DFT results

According to MACE-MPA-0 (machine-learned potential), Ti4WRu (P4/mmm) has a B0 of 147 GPa. At the DFT-PBEsol level, orthorhombic TaZrV2N4 (No. 25) shows a B0 of 311 GPa. At the DFT-PBEsol level, monoclinic In4S4TeSe (No. 12) shows a B0 of 47 GPa. At the DFT-PBEsol level, tetragonal Fe2CoZn (No. 99) shows a B0 of 176 GPa. According to PET-MAD-S 1.6 (machine-learned potential), trigonal Sb2AlAs3 (No. 164) has a B0 of 70 GPa. At the DFT-PBEsol level, monoclinic Ti2NbMo5 (No. 12) shows a B0 of 222 GPa. According to rVV10, monoclinic Pt3S4TeSe (No. 8) has a B0 of 47 GPa. At the DFT-PBEsol level, tetragonal NiCu2Sn (No. 123) shows a B0 of 152 GPa. At the PET-OMat-S (machine-learned potential) level, In2Al2SbAs3 (P-4m2) shows a B0 of 53 GPa. According to DFT-r2SCAN, B2 FeSi has a B0 of 269 GPa. In experiments on it, the bulk modulus is 225 GPa (powder, experimental equation of state to 67 GPa). At the DFT-PBEsol level, orthorhombic Rb2PdF2Br2 (No. 25) shows a B0 of 15 GPa. According to rVV10, orthorhombic I4BrF3 (No. 44) has a B0 of 13 GPa. According to DFT-PBEsol, tetragonal Ti2PdNi3Al2 (No. 115) has a B0 of 179 GPa. According to DFT-HSE06, tetragonal Ti2GaSn (No. 119) has a B0 of 124 GPa. According to GFN1-xTB (tight binding), tetragonal Cu8Al (No. 139) has a B0 of 59 GPa. At the vdW-DF2 level, rhombohedral IrAlF6 (No. 148) shows a B0 of 54 GPa. According to DFT-PBEsol, trigonal CdGeTeO6 (No. 149) has a B0 of 130 GPa. At the PET-OMAD-S (machine-learned potential) level, ZnIr2Se4 (Fd-3m) shows a B0 of 94 GPa. According to PET-OMAD-S (machine-learned potential), tetragonal MoSi2C3 (No. 119) has a B0 of 212 GPa. According to r²SCAN+rVV10, Mo3SSe5 (P3m1) has a B0 of 46 GPa. According to PET-OMAD-S (machine-learned potential), KInSe2 (P-3m1) has a B0 of 38 GPa. According to DFT-PBEsol, rhombohedral Mg2Cd2BeTe5 (No. 160) has a B0 of 41 GPa. According to DFT-PBEsol, monoclinic Ca2SnGeS4 (No. 10) has a B0 of 63 GPa. At the DFT-PBEsol level, triclinic Rb2ScInI4Br2 (No. 2) shows a B0 of 14 GPa. At the DFT-PBEsol level, cubic NiZnTe (No. 216) shows a B0 of 104 GPa. According to DFT-PBEsol, monoclinic CaOF (No. 12) has a B0 of 92 GPa. According to PET-OMat-S (machine-learned potential), Ti4N (Pm-3m) has a B0 of 152 GPa. At the BLYP level, tetragonal NiAgIn4 (No. 123) shows a B0 of 40 GPa. According to DFT-PBEsol, hexagonal TiNiC (No. 189) has a B0 of 279 GPa. According to PET-MAD-S 1.6+D3(BJ) (machine-learned potential), Ba2SF2 (P-3m1) has a B0 of 54 GPa. At the DFT-HSE06 level, Ag3PS4 (P-43m) shows a B0 of 51 GPa. According to DFT-PBEsol, triclinic Zn2CdHg3O6 (No. 1) has a B0 of 102 GPa.